r2SCAN meta-GGA run on orthorhombic Y2Pt2Al [Immm, #71] finished: V/N = 20.8 Å^3/atom
r2SCAN meta-GGA run on monoclinic Dy2O3 [C2/m] finished: V/N = 13.7 Å^3/atom [expt.: Dy2O3 (Ia-3): volume 15.01 Å³/atom (diffraction)]
r2SCAN meta-GGA run on tetragonal Ca4Mn3RuSi4 [P-4m2, #115] finished: V/N = 20.2 Å^3/atom
r2SCAN meta-GGA run on trigonal CsKSiF6 [P312, #149] finished: V/N = 20.1 Å^3/atom
r2SCAN meta-GGA run on hexagonal La3Ir2In4 [P-6, #174] finished: V/N = 25.0 Å^3/atom
r2SCAN meta-GGA run on orthorhombic TiV5 [Cmmm, #65] finished: V/N = 14.3 Å^3/atom
r²SCAN+U run on monoclinic Ca2TiWO6 [P21/c, #14] finished: V/N = 11.6 Å^3/atom
r2SCAN meta-GGA run on BaMg2Pb2 [P4/nmm] finished: V/N = 30.6 Å^3/atom [expt.: volume 30.27 Å³/atom (diffraction)]
r²SCAN+rVV10 run on MnTa4S10 [R3m] finished: V/N = 19.2 Å^3/atom
r2SCAN meta-GGA run on rhombohedral MgAl2TiO6 [R3, #146] finished: V/N = 9.3 Å^3/atom
r²SCAN+rVV10 run on monoclinic CH4FMgNa3O7P2 [P21/m, #11] finished: V/N = 10.4 Å^3/atom
r2SCAN meta-GGA run on orthorhombic Y(TeO3)Cl [Pnma, #62] finished: V/N = 19.6 Å^3/atom
r²SCAN+U run on rhombohedral Sr7CaMnFe7O24 [R3m, #160] finished: V/N = 11.3 Å^3/atom
r2SCAN meta-GGA run on cubic MnNiCuGa [F-43m, #216] finished: V/N = 12.4 Å^3/atom
r2SCAN meta-GGA run on AsO2 [C2/c] finished: V/N = 10.4 Å^3/atom [expt.: AsO2 (Pnma): volume 13.63 Å³/atom (diffraction)]
r2SCAN meta-GGA run on tetragonal ordered MgTe0.5Se0.5 [P4/mmm, #123] finished: V/N = 23.5 Å^3/atom